Computed values

Calculations on an atomically thin sheet of CdI2-type FeI2 (3 ML) with rev-vdW-DF2 (remark: not the ground state) yield a WF of 5.1 eV. Calculations on a (010) slab of C54 TiSi2 (d_slab = 4.1 Å) with DFT (PBE) yield a WF of 4.4 eV. When TiSi2 (Fddd) is measured, the work function is 4 eV. Calculations on a (001) slab of rock-salt VC (d_slab = 22.6 Å) with DFT (PBEsol) yield a WF of 4.3 eV. As measured, VC (Fm-3m) has a work function of 3.85 eV (298 K). Calculations on substitutional bromine on the tellurium site (site 2 of 3) in a sheet of Bi2Sb2Se3Te3 (1-in-6 replacement) with DFT (PBE) (remark: doubtful) yield a WF of 4.5 eV. With WC, we obtain for a slab model of the (100) surface of CaPd2As2 (slab thickness of about 9 Å, surface indexed in the ordered cell) a WF of 4.0 eV. With RPBE, we obtain for the (001) surface of rock-salt LaTe (Fm-3m) (13.0 Å film) a WF of 2.9 eV. With DFT (PBE), we obtain for a slab model of the (100) surface of TiSi (around 7 angstroms thick, outermost titanium swapped out for hafnium) a WF of 3.7 eV. Calculations on a (11-20) slab of theta-TaN (P-6m2) (d_slab = 8.8 Å) with DFT (PBEsol) yield a WF of 4.5 eV. In experiments on TaN (phase not stated), the work function is 4.3 eV (film, approximate, gate metal). Calculations on a (100) slab of monoclinic RuCo6 (C2/m) (d_slab = 11.7 Å) with DFT (PBEsol) yield a WF of 4.6 eV. With DFT (PBEsol), we obtain for a (110) slab of quaternary Heusler VFeCoAl (F-43m) (d_slab = 4.0 Å) a WF of 4.7 eV. With AM05, we obtain for a (110) slab of orthorhombic W2CoNi (Pmmm) (d_slab = 4.3 Å) a WF of 4.5 eV. Calculations on a (110) slab of cubic VCoSi (F-43m) (d_slab = 11.5 Å) with DFT-LDA yield a WF of 4.7 eV. Calculations on a (001) slab of rock-salt HfN (d_slab = 13.5 Å) with DFT (PBE) yield a WF of 1.9 eV. When HfN (Fm-3m) is measured, the work function is 3.7 eV. With rev-vdW-DF2, we obtain for an atomically thin sheet of trigonal PbSi3C3Sn (P3m1) (thickness 1 layer) (remark: doubtful) a WF of 4.3 eV. With DFT (PBEsol), we obtain for a (100) slab of monoclinic ordered PdGe0.5Si0.5 (P21) (d_slab = 9.9 Å) a WF of 4.6 eV. Calculations on a neutral germanium monovacancy in a sheet of GeSe (supercell size: 36 atoms) with DFT-LDA yield a WF of 4.9 eV. Calculations on a (0001) slab of hexagonal close-packed Li (d_slab = 10.2 Å) with DFT-LDA yield a WF of 3.5 eV. In the lab, Li (Im-3m) shows a work function of 2.93 eV. Calculations on a (001) slab of orthorhombic ordered Zr0.5Ti0.5N (Pmmn) (d_slab = 12.4 Å) with r2SCAN+rVV10 yield a WF of 3.1 eV. With r2SCAN meta-GGA, we obtain for a (10-10) slab of trigonal V2N3 (P-3m1) (d_slab = 4.8 Å) a WF of 3.9 eV. With r2SCAN meta-GGA, we obtain for a (10-10) slab of C14 Laves phase HfCr2 (d_slab = 4.3 Å) a WF of 3.6 eV. Calculations on a (11-20) slab of rhombohedral RuMo (R-3m) (d_slab = 8.3 Å) with DFT (PBEsol) yield a WF of 4.0 eV. With r2SCAN meta-GGA, we obtain for a (010) slab of monoclinic Pt3TeSSe4 (Cm) (d_slab = 5.7 Å) a WF of 5.5 eV. With rSCAN, we obtain for the (100) surface of Ti2SiGe (Pmn21) (5.5 Å film) a WF of 4.2 eV. With DFT (PBEsol), we obtain for a (110) slab of tetragonal Ir4Pt (I4/m) (d_slab = 8.6 Å) a WF of 5.3 eV.